{"compound": "gallium monophosphide (110) surface", "system": "d_slab = 9.6 Å", "lab value": "ionisation energy = 6.01 eV ((110) face)", "method": "PBE0@PBE", "ionization potential [eV]": 6.10}
{"compound": "SnGeC₂", "system": "neutral vacant carbon site (next to 2 Ge and 1 Sn) in a sheet, 32 atoms per supercell", "method": "HSE06@PBE", "remark": "doubtful", "computed largest spacing between adjacent energy levels near the Fermi level [eV]": 0.957}
{"compound": "NiV2O6", "space_group": "C2/m", "method": "rev-vdW-DF2", "remark": "doubtful", "m_e* [m0]": 4.10}
{"compound": "Mn2V2O7", "space_group": "C2/m", "system": "neutral Mn interstitial, 33-atom cell", "method": "r2SCAN+rVV10", "net spin magnetic moment per cell [μB]": 37, "maximum local spin moment [μB]": 3.868}
{"compound": "vacancy-ordered double perovskite rubidium hexabromostannate(IV)", "space_group": "Fm3̄m", "system": "(111) face, d_slab = 18.4 Å", "method": "DFT (LDA)", "CBM depth below vacuum [eV]": 5.23}
{"compound": "GaSb", "system": "(110) film, about 9 Å thick, with N for the outermost Sb", "method": "DFT-PBE", "computed E_g [eV]": 0.00}
{"compound": "monoclinic InGaAl₄N₆", "space_group": "Cm", "method": "DFT-PBEsol", "volume [Å^3/atom]": 11.4}
{"compound": "monoclinic Ti₅NbN₆ (100) surface", "space_group": "C2/m", "system": "d_slab = 19.1 Å", "method": "DFT-PBEsol", "γ_surf [J/m²]": 1.53}
{"compound": "monoclinic Cd₂ZnCl₆", "space_group": "C2/m", "system": "atomically thin sheet, 1L", "method": "HSE06@PBE", "ionization potential [eV]": 8.87}
{"compound": "Ga2PSb", "space_group": "P3m1", "system": "(11-20) surface, 8.3 Å film", "method": "DFT-PBE", "CBM depth below vacuum [eV]": 3.87}
{"compound": "C54 titanium disilicide (100) surface", "space_group": "Fddd", "system": "d_slab = 6.0 Å", "method": "DFT-PBEsol", "N(E) within ~0.2 eV of E_F [states/eV per atom]": 0.711}
{"compound": "L12 MnPt3", "space_group": "Pm-3m", "system": "Cu substituting for Mn, 1 in 8", "method": "MACE-MPA-0 (machine-learned potential)", "energy of substitution [eV]": 1.14}
{"compound": "orthorhombic In₂TeS (110) surface", "space_group": "Pmn2₁", "system": "d_slab = 7.8 Å", "method": "DFT-PBEsol", "γ_surf [J/m²]": 0.24}
{"compound": "C15 NaAu₂", "system": "silver on the gold site, 1/16 substitution", "method": "DFT (LDA)", "remark": "doubtful: it includes the strain energy of another functional's geometry", "energy of substitution [eV]": 0.31}
{"compound": "MgYAg", "space_group": "P-62m", "system": "(10-10) surface, 13.1 Å film", "method": "DFT-r2SCAN", "N(E) within ~0.2 eV of E_F [states/eV per atom]": 0.875}
{"compound": "trigonal Be₃Zn₃Se₃Te₂S", "space_group": "P31m", "method": "MACE-MPA-0 (machine-learned potential)", "volume [Å^3/atom]": 21.8}